MACE-MPA-0 (machine-learned potential) gives Ge₃SSeTe [Cm, monoclinic] an average volume per atom of 25.1 Å3/atom.

GGA-PBEsol gives InAlO$_{3}$ [Cm] an average volume per atom of 11.1 Å3/atom.

PET-OMat-S (machine-learned potential) gives ordered Ba$_{2}$ZnAs$_{0.5}$P$_{0.5}$Bi [Cm] an average volume per atom of 34.7 Å3/atom.

GFN1-xTB (tight binding) predicts that Sn$_{3}$Si$_{5}$Ge$_{4}$ [P31m] has an average volume per atom of 25.3 Å3/atom.

When AlCu (C2/m) is measured, the volume is 14.03 Å³/atom (diffraction). EAM (force field) predicts that AlCu [R$\bar{3}$m] has an average volume per atom of 13.0 Å3/atom.

GGA-PBE predicts that PdNiGe$_{2}$ [P2$_{1}$/m] has an average volume per atom of 15.2 Å3/atom.

CHGNet 0.3.0 (machine-learned potential) gives Ga$_{3}$AsSb$_{2}$ [P3m1] an average volume per atom of 27.7 Å3/atom.

MACE-MPA-0 (machine-learned potential) gives trigonal dititanium carbide [R$\bar{3}$m] an average volume per atom of 13.2 Å3/atom.